Compound; Space group; System; Functional; Remark; Result; experiment
SnScSbS4; #119; -; DFT (PBE); -; E_f -0.77 eV atom⁻¹; -
ordered InSb0.25P0.75; #215; under biaxial strain of +1.6% in the (001) plane; GFN1-xTB (tight binding); -; "strain-induced change in total energy 2.561 meV per atom; mean in-plane stress (negative in compression) 0.917 GPa"; -
ordered Cd0.5Zn0.5Te; #115; -; PET-OMAD-S (machine-learned potential); -; atomic volume 31.0 Å³/atom; -
K2TaNbS6; #123; -; SevenNet-l3i5 (machine-learned potential); -; "elastic constant C44 21.88 GPa; Poisson's ratio ν_H in the Hill approximation 0.315; polycrystalline longitudinal sound velocity 5.483 km s⁻¹; transverse sound velocity v_t of the polycrystalline aggregate 2.852 km s⁻¹; θ_D^el 333.7 K"; -
InGa6As2Sb5; #160; -; PBE+D3; -; E_f -0.19 eV atom⁻¹; -
AuFeOSe; #67; -; SevenNet-0 (machine-learned potential); -; atomic volume 20.5 Å³/atom; -
Mg2GaVP4; #82; -; DFT (PBEsol); -; "elastic constant C44 16.38 GPa; Poisson's ratio ν_H in the Hill approximation 0.397; polycrystalline longitudinal sound velocity 5.616 km s⁻¹; transverse sound velocity v_t of the polycrystalline aggregate 2.324 km s⁻¹; θ_D^el 280.3 K"; -
TaMoC2; #164; -; DFT (PBE); -; E_f -0.11 eV atom⁻¹; -
strontium aluminum niobate (Sr2AlNbO6); #123; -; MACE-MPA-0 (machine-learned potential); without LO-TO splitting; maximum zone-center phonon frequency (no LO-TO splitting) 695 cm⁻¹; -
Hf2GeO6; #71; -; r2SCAN meta-GGA; doubtful; m_h* (harmonic average over directions) 1.010 mₑ; -
GaB2Al3N6; #157; -; PET-OMat-S (machine-learned potential); -; "G_H 137.1 GPa; VRH Young's modulus 341.9 GPa; elastic constant C11 414.8 GPa; elastic constant C12 142.4 GPa; elastic constant C13 103.3 GPa; elastic constant C33 498.8 GPa"; -
cobalt aluminide (CoAl); #187; -; DFT (PBE); -; "density of states within about 0.2 eV of the Fermi energy 0.657 states/eV per atom; mean Fermi velocity ⟨v_F⟩ 4.459 10⁵ m/s; spin polarization near E_F -19.61 %; maximum local spin moment 0.699 Bohr magnetons; polarization-averaged intraband plasma energy 5.933 eV; basal-plane Drude plasma energy ħω_p 4.339 eV"; -
germanium monosulfide (GeS); #63; -; DFT-LDA; -; calculated min. direct gap 0.841 eV; GeS (Pnma): smallest direct gap = 1.6 eV (single crystal, room-temperature absorption)
rutile germanium dioxide; -; under biaxial strain of -1% in the (001) plane; AM05; -; "strain-induced change in total energy 2.013 meV per atom; mean in-plane stress (negative in compression) -3.363 GPa"; -
ordered W0.25Mo0.75Te2; #187; uniaxially strained by -3% along [11-20]; rVV10; -; calculated min. direct gap 0.946 eV; -
Cu2ZnTiSe4; #121; -; r2SCAN meta-GGA; -; average electron effective mass 1.17 mₑ; -
CoIrAl5; #8; -; r2SCAN meta-GGA; doubtful: it includes the strain energy of another functional's geometry; E_f -0.34 eV atom⁻¹; -
bismuth tellurochloride (BiTeCl); -; two-dimensional structure, uniaxial strain ε_xx = -1.6%, x ∥ shortest lattice vector; PBE+D3; doubtful; ionization potential (IP) 5.91 eV; -
ZrTiO4; I-4m2; +4.5% biaxial strain in the (001) plane, other dimensions held; DFT (PBE); without LO-TO splitting; maximum zone-center phonon frequency (no LO-TO splitting) 524 cm⁻¹; unstrained ZrTiO4 (alloy, Pbcn): highest zone-centre phonon = 799 cm⁻¹ (Raman spectroscopy)
sodium niobate (NaNbO3); #161; -; mBJ; -; average electron effective mass 1.06 mₑ; -
lithium bismuthate (LiBiO3); #167; -; DFT (PBEsol); -; average electron effective mass 0.54 mₑ; -
MgCuPCl; I-4m2; -; DFT (PBE); -; atomic volume 18.8 Å³/atom; -
Os6Al2C; #123; -; DFT (PBEsol); -; E_f 0.27 eV atom⁻¹; -
CsLiO; #63; -; DFT (PBEsol); -; "density 3.411 g cm⁻³; mean nearest-neighbour (NN) spacing 2.140 Å; mean Li-site bond distance (CN = 2) 1.769 Å"; -
MgGePBi; #160; uniaxially strained by -0.8% along [1-100]; PBE+SOC; doubtful; density of states within about 0.2 eV of the Fermi energy 0.372 states/eV per atom; -
MgCd4Se5; I-4m2; +1% uniaxial strain along [110]; DFT (PBEsol); -; atomic volume 27.8 Å³/atom; -
Au3Ag5; #6; uniaxially strained by -2% along [100]; SevenNet-l3i5 (machine-learned potential); -; "strain-induced change in total energy 1.412 meV per atom; applied uniaxial stress (σ > 0 for tension) -1.236 GPa"; -
cobalt(II) telluride (CoTe); #194; -; MACE-MPA-0 (machine-learned potential); -; E_f -0.08 eV atom⁻¹; formation enthalpy = -37.6 kJ/mol, or -0.195 eV/atom (NiAs type, 298 K)
manganese gallium nitride (Mn3GaN); #221; -; WC; -; magnetic moment 0.55 μB per atom; -
GeSc2Se4; -; two-dimensional structure; DFT-LDA; doubtful; vacuum work function 5.41 eV; -
ScNi6O8; #2; -; PBE+U; -; magnetic moment 0.47 μB per atom; -
Mg2CdPCl3; P4/mmm; -; PET-OMAD-S (machine-learned potential); -; B_0 58 GPa; -